{"formula": "NbWSe4", "sg": "Cmmm", "xc": "PBE", "remark": "doubtful: it includes the strain energy of another functional's geometry", "formation energy [eV per atom]": -0.34}
{"formula": "AlBNSb", "sg": "P3m1", "xc": "PBE", "remark": "doubtful: it includes the strain energy of another functional's geometry", "formation energy [eV per atom]": 0.26}
{"formula": "NiCoAlNb", "sg": "Pmmm", "xc": "PBEsol", "formation energy [eV per atom]": -0.33}
{"formula": "VKOSe", "sg": "Pmm2", "xc": "PBEsol", "formation energy [eV per atom]": -1.27}
{"formula": "W3Ru2Si10", "sg": "C2/m", "xc": "PBEsol", "formation energy [eV per atom]": -0.42}
{"formula": "Al2Ni2CoTi", "sg": "Amm2", "xc": "r²SCAN", "formation energy [eV per atom]": -0.44}
{"formula": "Ti3SeS2", "sg": "P-6m2", "xc": "PET-OMat-S (machine-learned potential)", "formation energy [eV per atom]": -1.35}
{"formula": "GeSi5", "sg": "P3m1", "xc": "PBEsol", "formation energy [eV per atom]": 0.01}
{"formula": "PdGe", "sg": "P6_3/mmc", "xc": "MS2", "remark": "doubtful: it includes the strain energy of another functional's geometry", "formation energy [eV per atom]": -0.11}
{"formula": "SnMgO2", "sg": "P4mm", "xc": "SevenNet-l3i5 (machine-learned potential)", "remark": "doubtful: it includes the strain energy of another functional's geometry", "formation energy [eV per atom]": -1.75}
{"formula": "Ti2SiGe", "sg": "Pmmm", "xc": "PET-OMat-S (machine-learned potential)", "formation energy [eV per atom]": -0.49}
{"formula": "Hf2InCsO6", "sg": "P4/mmm", "xc": "SevenNet-l3i5 (machine-learned potential)", "formation energy [eV per atom]": -2.43}
{"formula": "GaInSe2Te", "sg": "R3m", "xc": "LDA", "formation energy [eV per atom]": -0.34}
{"formula": "Co4ZrSrGe4", "sg": "C2/m", "xc": "PBE+D2", "remark": "doubtful: it includes the strain energy of another functional's geometry", "formation energy [eV per atom]": -0.50}
{"formula": "Fe13Lu4C4", "sg": "Cmmm", "xc": "PBE", "formation energy [eV per atom]": -0.09}
{"formula": "ordered PbSi1.5Ge1.5C", "sg": "R3m", "xc": "PBEsol", "remark": "doubtful: it includes the strain energy of another functional's geometry", "formation energy [eV per atom]": 0.50}
{"formula": "Ta5C2N3", "sg": "R-3m", "xc": "PET-OMat-S (machine-learned potential)", "formation energy [eV per atom]": -0.83}
{"formula": "GeSb2Te4", "sg": "I-4m2", "lab value": "GeSb2Te4 (layered tetradymite-like, R-3m): formation enthalpy = -0.1172 eV/atom (298 K, silver-saturated, extrapolated from 455-505 K, EMF of galvanic cells)", "xc": "PBEsol", "formation energy [eV per atom]": -0.01}
{"formula": "C49 HfSi2", "xc": "r²SCAN", "formation energy [eV per atom]": -0.56}
{"formula": "ZrAl2PbO6", "sg": "Imm2", "xc": "PW91", "remark": "doubtful: it includes the strain energy of another functional's geometry", "formation energy [eV per atom]": -2.61}
{"formula": "Zr3Te4", "sg": "R-3m", "xc": "LDA", "remark": "doubtful: it includes the strain energy of another functional's geometry", "formation energy [eV per atom]": -0.63}
{"formula": "GaPd2", "sg": "P-62m", "lab value": "GaPd2 (Pnma): formation enthalpy = -193.2 kJ/mol (powder, direct synthesis calorimetry)", "xc": "PBEsol", "formation energy [eV per atom]": -0.61}
{"formula": "ordered Mg0.5Cd0.25Zn0.25O", "sg": "P4/mmm", "xc": "r²SCAN", "formation energy [eV per atom]": -2.06}
{"formula": "paraelectric TaLiO3", "lab value": "TaLiO3 (rhombohedral, R3c): formation enthalpy = -1416 kJ/mol (powder, 298 K, oxide melt solution calorimetry with thermochemical cycle)", "xc": "SevenNet-0+D3(BJ) (machine-learned potential)", "formation energy [eV per atom]": -2.78}
{"formula": "Nb3HfO8", "sg": "Immm", "xc": "r²SCAN+rVV10", "formation energy [eV per atom]": -3.04}
{"formula": "Al2MnO4 spinel", "lab value": "formation enthalpy = -2100 kJ/mol, or -3.1098 eV/atom (298 K)", "xc": "PBEsol", "formation energy [eV per atom]": -2.60}
{"formula": "Li6AsPO8", "sg": "P23", "xc": "vdW-DF", "formation energy [eV per atom]": -2.18}
{"formula": "Zn2CdTe3", "sg": "C222", "xc": "AM05", "remark": "doubtful: it includes the strain energy of another functional's geometry", "formation energy [eV per atom]": -0.28}
{"formula": "SnCdS2", "sg": "P4/mmm", "xc": "PBEsol", "formation energy [eV per atom]": -0.48}
{"formula": "Hf2ScKO6", "sg": "Pmm2", "xc": "MACE-MPA-0 (machine-learned potential)", "formation energy [eV per atom]": -3.27}
{"formula": "ordered Mo0.5W0.5S3", "sg": "P4mm", "xc": "PBE", "formation energy [eV per atom]": -0.10}
{"formula": "MoZrN2", "sg": "P-3m1", "xc": "PBE", "formation energy [eV per atom]": -0.84}